First-principles data

Cs4Na2PAs (P-6m2); PET-OMAD-S (machine-learned potential); cell volume per atom: 37 Å³ per atom
TiSi2C3 (I-4m2), ε_[001] = +1.5%, uniaxial; MACE-MPA-0+D3(BJ) (machine-learned potential); strain energy: 0.969 meV per atom; uniaxial stress (tension positive): 1.905 GPa
TiCuAl6 (Fm-3m); PET-OMAD-S (machine-learned potential); cell volume per atom: 15 Å³ per atom
Sc2CF2 (R-3m), under biaxial strain of +0.75% in the (0001) plane; rVV10 (remark: without LO-TO splitting); highest optical phonon frequency at Γ: 642 cm^-1
Mg7S3Te4 (Imm2); PBEsol; B0: 42 GPa
MnPd2In (Fm-3m), under biaxial strain of +1.5% in the (001) plane; WC; magnetization M: 1.1 μB per atom
Ta2GaC MAX phase (P63/mmc), under biaxial strain of -1.2% in the (0001) plane; r2SCAN; DOS near EF (about ±0.2 eV): 0.342 states/eV per atom; strain energy: 4.033 meV per atom; mean in-plane normal stress in the tension-positive convention: -3.975 GPa
hexagonal GaS; LDA (remark: without LO-TO splitting); highest optical phonon frequency at Γ: 376 cm^-1 [experiment: highest zone-centre phonon 359 cm⁻¹ (layered hexagonal, Raman spectroscopy)]
Pb2Sn2ZnTe5 (P3m1); HSE06; calculated band gap: 0.9 eV
In4Sb3Bi (P-43m); LDA+SOC (remark: without LO-TO splitting); highest optical phonon frequency at Γ: 173 cm^-1
ScC3O6H3 (R3m); r2SCAN (remark: without LO-TO splitting); highest optical phonon frequency at Γ: 3106 cm^-1
InGaY4Sb6 (Cm); MACE-MPA-0 (machine-learned potential); cell volume per atom: 36 Å³ per atom
Ga5As3Se3 (Pmm2), keeping the Ga5P3Se3 lattice; HSE06; calculated band gap: 1.7 eV [experiment: unstrained Ga2.5As1.5Se1.5 (alloy, sphalerite, F-43m): band gap 1.6 eV (conductivity and Hall vs temperature)]
NaInF2Cl2 (P4/mmm); HSE06; onset of the high-absorption region (α ≥ 10/μm): 5.996 eV; spectral reflectance at 589 nm: 4.541 %; index of refraction at 589 nm: 1.542; imaginary part of the refractive index at 589 nm: 0.000; index of refraction at 193 nm: 1.768; imaginary part of the refractive index at 193 nm: 0.202
YAgSSe (Cmm2), ε_[010] = +2.25%, uniaxial; PBEsol; strain energy: 3.001 meV per atom; uniaxial stress (tension positive): 1.914 GPa
Cs3AgAuI (I4/mmm); MACE-MPA-0+D3(BJ) (machine-learned potential); transverse wave speed cT in a polycrystalline solid: 1.146 km/s; θD from elastic constants: 109.0 K
ordered Sn0.125Si0.875 (P-4m2), ε_biax = +1% in the (001) plane, all other strains zero; r2SCAN; avg. NN distance rNN: 2.411 Å; minimum distance from Sn to its nearest neighbors: 2.557 Å; longest Sn bond length in the first coordination shell: 2.557 Å
LiCdIrH6 (F-43m); PET-MAD-S 1.6 (machine-learned potential); B0: 69 GPa
HfIr2In (I4/mmm); PBEsol; cell volume per atom: 17 Å³ per atom
Ca2Ti2SnSiO10 (C2), +1.5% biaxial strain in the (010) plane; PET-OMAD-S (machine-learned potential); cell volume per atom: 13 Å³ per atom
NaNbTe2 (P-6m2); PET-OMat-S (machine-learned potential) (remark: without LO-TO splitting); highest optical phonon frequency at Γ: 261 cm^-1
CuIn4 (Pm-3m); PET-OMat-S (machine-learned potential) (remark: without LO-TO splitting); highest optical phonon frequency at Γ: 225 cm^-1
LaZnCu4 (F-43m); PBEsol; DOS near EF (about ±0.2 eV): 0.497 states/eV per atom; Voigt–Reuss–Hill shear modulus: 29.46 GPa; VRH Young's modulus: 80.92 GPa; C11: 136.7 GPa; C12: 91.19 GPa; C44: 35.03 GPa
rock salt RbH; LDA; cell volume per atom: 24 Å³ per atom [experiment: volume 27.50 Å³/atom (diffraction)]
CdHfN2 (R-3m), under biaxial strain of -0.8% in the (0001) plane; r2SCAN; strain energy: 2.339 meV per atom; mean in-plane normal stress in the tension-positive convention: -3.738 GPa
LiAgGa2Te4 (I-4); PBEsol; cell volume per atom: 29 Å³ per atom
NaPbIrH6 (P3m1); PBEsol+SOC; calculated band gap: 1.9 eV
ordered AlAs0.8Sb0.2 (I-4), ε_[001] = -1.6%, uniaxial; PET-MAD-S 1.6 (machine-learned potential); orientation-averaged phonon thermal conductivity at 300 K: 40.46 W/mK; lattice thermal conductivity κ⊥ (normal to c) at 300 K: 41.32 W/mK; κph ∥ c at 300 K: 38.74 W/mK; isotropic average of the lattice thermal conductivity tensor at 300 K in the absence of isotopic disorder: 40.94 W/mK
Cs2Na3LiP2 (Pm); HSE06; average distance between P and its 6 nearest neighbours: 2.856 Å
CoRu3Pd4Si4 (I-42m); AM05 (remark: doubtful: it includes the strain energy of another functional's geometry); mixing enthalpy with respect to P4/nmm CoPdSi and P4/nmm RuPdSi: 3.377 meV per atom
cubic diamond (C), under biaxial strain of -2.4% in the (110) plane; LDA; cell volume per atom: 5 Å³ per atom [experiment: unstrained C (Fd-3m): volume 5.67 Å³/atom (293 K, diffraction)]
ordered Zr2In0.5Al0.5 (P-6m2); TM; formation energy from the elements: -0.3 eV/atom